Crystal	Symmetry	experiment	Functional	Result
tetragonal Cs$_{3}$AgF$_{6}$	I4/mmm, no. 139	-	r2SCAN meta-GGA	energy separation ΔE to the next valence band 0.35 eV
CaLaIr	Pnma	-	r2SCAN meta-GGA	maximum ρλ over the transport axes 79.6 ×10⁻¹⁶ Ω m²
trigonal HfZr$_{3}$Bi$_{2}$P$_{2}$	P3m1, no. 156	-	r2SCAN meta-GGA	number of electrons in occupied 5d states per Hf atom 3.2; hafnium 5d band centre (filled states only, Fermi level at zero) -2.81 eV; number of electrons in occupied 4d states per Zr atom 3.2; zirconium 4d band centre (filled states only, Fermi level at zero) -2.55 eV; number of electrons in occupied 6s states per Bi atom 1.6; bismuth 6s band centre (filled states only, Fermi level at zero) -11.13 eV
rhombohedral Na$_{2}$PbVBr$_{6}$	R3, no. 146	-	HSE06 hybrid DFT	size of the largest magnetic moment inside any vanadium atomic sphere 2.61 Bohr magnetons
hexagonal rubidium disulfide	P-62m, no. 189	-	r2SCAN+rVV10	hydrostatic pressure coefficient of the energy gap 31.2 meV/GPa; theoretical band gap volume deformation potential -0.59 eV; theoretical direct band gap deformation potential ∂E$_{g}$,dir/∂ln V -1.08 eV; bulk modulus 18.9 GPa
hexagonal SrHg$_{2}$	P6/mmm, no. 191	volume 27.13 Å³/atom (diffraction)	r2SCAN meta-GGA	V/N 29 Å3/atom
LiCuVO4	Imma	volume 10.29 Å³/atom (diffraction)	r2SCAN meta-GGA	V/N 10 Å3/atom
trigonal K$_{3}$Sc(BO$_{3}$)$_{2}$	P-3m1, no. 164	-	r2SCAN meta-GGA	V/N 14 Å3/atom
PtSnSe4	P2/m	-	r2SCAN+rVV10	bulk modulus B 40 GPa
rhombohedral SrMg$_{2}$Zn$_{9}$	R-3m, no. 166	-	r2SCAN meta-GGA	ε$_{2}$ at 3 eV excluding the intraband (Drude) term 12; ε$_{2}$ at 5 eV excluding the intraband (Drude) term 2.6
monoclinic Pt$_{3}$Zn$_{8}$	C2/m, no. 12	-	r2SCAN meta-GGA	bulk modulus B 153 GPa
hexagonal Mg$_{6}$PdCd$_{2}$	P-62m, no. 189	-	r2SCAN meta-GGA	bare intraband plasma frequency ħω_p 6.01 eV; smallest principal Drude plasma energy ħω_p 5.66 eV; energy of the lowest plasmon mode 9.75 eV; −Re(ε)/Im(ε) at a wavelength of 633 nm 1.1; solar absorptance α$_{s}$ (opaque) 19 %; fraction of daylight transmitted by a 10-nm-thick film 18 %
Y4SbTe7	P-4m2	-	r2SCAN+rVV10	tellurium 5s band centre (filled states only, Fermi level at zero) -11.69 eV; number of electrons in occupied 5p states per Te atom 4.4; tellurium 5p band centre (filled states only, Fermi level at zero) -3.34 eV
monoclinic Th$_{3}$Sb$_{2}$N$_{2}$	C2/m, no. 12	-	r2SCAN meta-GGA	number of electrons in occupied 5p states per Sb atom 3.7; centroid of the occupied Sb 5p PDOS (E$_{VBM}$ = 0) -1.97 eV; number of electrons in occupied 2p states per N atom 3.8; centroid of the occupied N 2p PDOS (E$_{VBM}$ = 0) -3.36 eV
SrC8	P6/mmm	-	r2SCAN meta-GGA	ε$_{2}$ at 3 eV excluding the intraband (Drude) term 0.98; ε$_{2}$ at 5 eV excluding the intraband (Drude) term 2.1
tetragonal Pd$_{5}$AuAs	P4/mmm, no. 123	-	r2SCAN meta-GGA	NN Pd–As separation 2.48 Å; NN Pd–Au separation 2.82 Å